{"compound": "Si4GeSn3", "space_group": "Cm", "system": "-3% biaxial strain in the (001) plane", "method": "r2SCAN meta-GGA", "density of states within about 0.2 eV of the Fermi level [states/eV per atom]": 0.133, "energy relative to the unstrained cell [meV/atom]": 19.06, "mean in-plane stress, positive in tension [GPa]": -3.903}
{"compound": "ZnS", "space_group": "P6_3mc", "system": "+0.8% biaxial strain in the (0001) plane", "method": "DFT (PBEsol)", "strain normal to the (0001) plane [%]": -0.512}
{"compound": "ordered Hf0.5Zr0.5SnSe4", "system": "two-dimensional (2D) nanosheet, -1.5% biaxial strain in its plane", "method": "DFT (PBEsol)", "remark": "doubtful", "density of states within about 0.2 eV of the Fermi level [states/eV per atom]": 0.188}
{"compound": "Pb2MoO5", "space_group": "C2/m", "system": "+1% uniaxial strain along [010]", "method": "DFT (PBE)", "hole mass (harmonic mean over directions) [m_e]": 2.561, "energy relative to the unstrained cell [meV/atom]": 0.219, "uniaxial stress, positive in tension [GPa]": 0.477}
{"compound": "Ca2Si3C", "space_group": "R32", "method": "WC", "remark": "doubtful: it includes the strain energy of another functional's geometry", "formation energy [eV/atom]": -0.19}
{"compound": "LiNbP3O10H", "space_group": "C2", "system": "on the lattice of LiVP3O10H", "method": "DFT (PBEsol)", "calculated band gap [eV]": 0.00}
{"compound": "ordered Mg0.8Zn0.2O", "space_group": "C2/m", "method": "DFT (PBEsol)", "formation energy [eV/atom]": -2.58}
{"compound": "ordered Mo0.5W0.5O3", "space_group": "P4mm", "system": "+1.5% uniaxial strain along [100]", "method": "DFT (PBEsol)", "remark": "doubtful", "shortest distance from O to its first shell of neighbours [Å]": 1.702}
{"compound": "MnFePd3Ni3", "space_group": "P4mm", "method": "DFT (PBEsol)", "net magnetic moment [μB/atom]": 1.21}
{"compound": "Hg5Se2Te3", "space_group": "C2", "method": "DFT (PBE)", "lattice constant a [Å]": 14.53, "lattice constant b [Å]": 6.513, "lattice constant c [Å]": 10.27, "density [g/cm³]": 7.455, "mean distance to the nearest neighbour [Å]": 2.769, "β of the conventional cell [°]": 135.0}
{"compound": "AgAlB4C4", "space_group": "P2/m", "method": "DFT (PBE)", "calculated smallest direct gap [eV]": 0.440}
{"compound": "Sb2Se2Te", "space_group": "R3m", "method": "PBE+D3(BJ)", "density [g/cm³]": 6.301, "mean distance to the nearest neighbour [Å]": 2.909, "lattice constant a [Å]": 4.106, "lattice constant c [Å]": 28.64, "mean distance from the Sb site to its 6 nearest neighbours [Å]": 2.941, "experimental value": "a = 4.112, c = 29.495 Å (diffraction)"}
{"compound": "vacancy-ordered double perovskite Cs2PtCl6", "method": "PET-OMat-S (machine-learned potential)", "volume [Å³/atom]": 32.9, "experimental value": "volume = 29.35 Å³/atom (diffraction)"}
{"compound": "Hg2ZnS3", "space_group": "C2", "method": "HSE06@PBE", "calculated band gap [eV]": 2.11}
{"compound": "ZnGeN2", "space_group": "P3m1", "method": "PET-OMat-S (machine-learned potential)", "formation energy [eV/atom]": -0.07}
{"compound": "Sb2SSe2", "space_group": "P3m1", "system": "at 3 GPa", "method": "PBE+D3(BJ)", "lattice constant a [Å]": 3.901, "lattice constant c [Å]": 9.271, "density [g/cm³]": 5.892, "mean distance to the nearest neighbour [Å]": 2.750}